Within PET-OMat-S (machine-learned potential), MoPt₃ (Pmmn) (ε_biax = -1.6% in the (100) plane) (remark: without LO-TO splitting) is found to have a highest Γ-point phonon frequency of 209 cm⁻¹.

Hf3TiRh2 (P4mm) (-2.25% biaxial strain in the (001) plane) was studied in DFT (PBEsol) (remark: without LO-TO splitting), where its highest Γ-point phonon frequency equals 273 cm⁻¹.

Within DFT (r2SCAN), In₄O₈Sn (C2/m) (remark: without LO-TO splitting) is found to have a highest Γ-point phonon frequency of 715 cm⁻¹.

HfSe₂Te₂Zr (C2/m) (ε_biax = -0.8% in the (100) plane) was studied in r²SCAN+D3(BJ) (remark: without LO-TO splitting), where its highest Γ-point phonon frequency equals 233 cm⁻¹.

Within DFT (r2SCAN), AsBi₂PSc₄ (P2/m) (remark: without LO-TO splitting) is found to have a highest Γ-point phonon frequency of 280 cm⁻¹.

ZrS (I41md) was studied in CHGNet 0.3.0 (machine-learned potential) (remark: without LO-TO splitting), where its highest Γ-point phonon frequency equals 249 cm⁻¹.

Within HISS, TaAlCu4 (F-43m) (remark: without LO-TO splitting) is found to have a highest Γ-point phonon frequency of 364 cm⁻¹.

Within rVV10, elemental nitrogen (P6₃/mmc) (at 1 GPa) (remark: without LO-TO splitting) is found to have a highest Γ-point phonon frequency of 2418 cm⁻¹. As measured, N2 (Pa-3) at ambient pressure has a highest zone-centre phonon of 2328 cm⁻¹ (Raman).

Within DFT (PBEsol), rock-salt InP (Fm-3m) (remark: without LO-TO splitting) is found to have a highest Γ-point phonon frequency of 173 cm⁻¹. Measurements on InP (zinc blende, F-43m) find a highest zone-centre phonon of 305 cm⁻¹ (single crystal, 300 K, Raman scattering).

hexagonal CoGeMn was studied in DFT-LDA (remark: without LO-TO splitting), where its highest Γ-point phonon frequency equals 305 cm⁻¹.

Within hybrid DFT (HSE06), F₆PdSr (Fm3̄m) (remark: without LO-TO splitting) is found to have a highest Γ-point phonon frequency of 634 cm⁻¹.

Ir₂PdSi₂ (P3̄m1) was studied in hybrid DFT (HSE06) (remark: without LO-TO splitting), where its highest Γ-point phonon frequency equals 362 cm⁻¹.

Within DFT (PBEsol), AlCuIrPd (F4̄3m) (remark: without LO-TO splitting) is found to have a highest Γ-point phonon frequency of 299 cm⁻¹.

AlPd₂Y (P6₃/mmc) ([112̄0], [11̄00] shear strain component = +2.25%) was studied in DFT (PBEsol) (remark: without LO-TO splitting), where its highest Γ-point phonon frequency equals 302 cm⁻¹.

AlPd₆Ta (P4/mmm) was studied in DFT (PBEsol) (remark: without LO-TO splitting), where its highest Γ-point phonon frequency equals 238 cm⁻¹.

copper germanium sulphide (Cmc2₁) was studied in PET-MAD-S 1.6 (machine-learned potential) (remark: without LO-TO splitting), where its highest Γ-point phonon frequency equals 396 cm⁻¹.

C₃TaTiW (P3m1) was studied in HISS (remark: without LO-TO splitting), where its highest Γ-point phonon frequency equals 705 cm⁻¹.

Within DFT (r2SCAN), PdPt7Ge2 (Cm) (remark: without LO-TO splitting) is found to have a highest Γ-point phonon frequency of 258 cm⁻¹.

Cd₂HgMg₂SeTe₄ (Cm) (ε_biax = -2% in the (010) plane) was studied in hybrid DFT (HSE06) (remark: without LO-TO splitting), where its highest Γ-point phonon frequency equals 289 cm⁻¹.

Within DFT (PBEsol), B₃InN₄ (Pm) (remark: without LO-TO splitting) is found to have a highest Γ-point phonon frequency of 1221 cm⁻¹.

BaK₄Se₂SnTe₂ (Pm) was studied in DFT (PBEsol) (remark: without LO-TO splitting), where its highest Γ-point phonon frequency equals 228 cm⁻¹.

AlSeTe₃TlZn (P1) was studied in SevenNet-l3i5 (machine-learned potential) (remark: without LO-TO splitting), where its highest Γ-point phonon frequency equals 329 cm⁻¹.

Within PET-OMat-S (machine-learned potential), Cs2MnCl4Br2 (I4/mmm) (remark: without LO-TO splitting) is found to have a highest Γ-point phonon frequency of 323 cm⁻¹.

Within DFT (r2SCAN), B3N2As (I-4m2) (at 2.5 GPa) (remark: without LO-TO splitting) is found to have a highest Γ-point phonon frequency of 1017 cm⁻¹.

Within DFT (PBEsol), AlIn₃O₆ (R3) (remark: without LO-TO splitting) is found to have a highest Γ-point phonon frequency of 627 cm⁻¹.

AsIn₄P₂Sb (P3m1) was studied in DFT (PBEsol) (remark: without LO-TO splitting), where its highest Γ-point phonon frequency equals 310 cm⁻¹.

BaMn₂Sn₂ (I4/mmm) was studied in DFT (r2SCAN) (remark: without LO-TO splitting), where its highest Γ-point phonon frequency equals 189 cm⁻¹.

NiPtTa₆ (Pm3̄) was studied in PET-OMat-S (machine-learned potential) (remark: without LO-TO splitting), where its highest Γ-point phonon frequency equals 251 cm⁻¹.

Ag₄Pd₄Pt (I4/mmm) (+1% [001] uniaxial strain) was studied in DFT (PBEsol) (remark: without LO-TO splitting), where its highest Γ-point phonon frequency equals 186 cm⁻¹.

HfTiS2Se2 (P3m1) was studied in rVV10 (remark: without LO-TO splitting), where its highest Γ-point phonon frequency equals 316 cm⁻¹.

Within MACE-MPA-0 (machine-learned potential), InGaNAs (R3m) (remark: without LO-TO splitting) is found to have a highest Γ-point phonon frequency of 472 cm⁻¹.

Within BEEF-vdW, CaInLiZr (F4̄3m) (remark: without LO-TO splitting) is found to have a highest Γ-point phonon frequency of 203 cm⁻¹.